DFT results

With PBE+U, we obtain for rhombohedral Fe2O3 (space group R-3c, #167) a maximum site-projected spin moment of 4.163 Bohr magnetons. Experiment gives Fe2O3 (α, R-3c) an ordered moment of 4.9 μB (for Fe, 4.2 K).
Calculations on TiNbO4 (space group P-421m) with r2SCAN yield a maximum site-projected spin moment of 0.404 Bohr magnetons.
With PBEsol, we obtain for the (11-20) facet of rhombohedral MgNiO2 (space group R-3m, #166) (7.4 Å thick) a maximum site-projected spin moment of 1.475 Bohr magnetons.
With PBE, we obtain for tin incorporated on the aluminum sublattice (Sn_{Al}) (site 1 of 2) in beta-AlF3 (substituted fraction x = 1/6) (remark: doubtful) a maximum site-projected spin moment of 0.192 Bohr magnetons.
With PBEsol, we obtain for tungsten incorporated on the niobium sublattice (W_{Nb}) (3-fold site) in rhombohedral ordered Na0.5Li0.5NbO3 (space group R3, #146) (substituted fraction x = 1/8) (remark: doubtful) a maximum site-projected spin moment of 0.514 Bohr magnetons.
With rev-vdW-DF2, we obtain for monoclinic AgP2VSe6 (space group C2, #5) a maximum site-projected spin moment of 1.888 Bohr magnetons.
Calculations on rhombohedral ScFeCl6 (space group R3, #146) with rev-vdW-DF2 yield a maximum site-projected spin moment of 3.826 Bohr magnetons.
With PBE, we obtain for a two-dimensional crystal of Cd2FeCoBr8 a maximum site-projected spin moment of 3.560 Bohr magnetons and a ΔE_mix vs. isostructural 2D CdFeBr4 and 2D CdCoBr4 of -0.097 meV per atom.
With PBE, we obtain for a neutral vacancy on the nitrogen sublattice (V_{N}) (4-fold site) in monoclinic GaB2N2As (space group Cm, #8) (periodic cell with 36 atoms) a maximum site-projected spin moment of 0.382 Bohr magnetons.
Calculations on hexagonal CsMnI3 (space group P63/mmc, #194) with PBE yield a maximum site-projected spin moment of 4.325 Bohr magnetons. When it is measured, the ordered moment is 3.7 μB (powder, for Mn, neutron diffraction).
With vdW-DF-C09, we obtain for orthorhombic HfNbTi2O8 (space group Cmm2, #35) a maximum site-projected spin moment of 0.220 Bohr magnetons.
With PBE, we obtain for rhombohedral RuCo3Si4 (space group R3, #146) a maximum site-projected spin moment of 0.246 Bohr magnetons.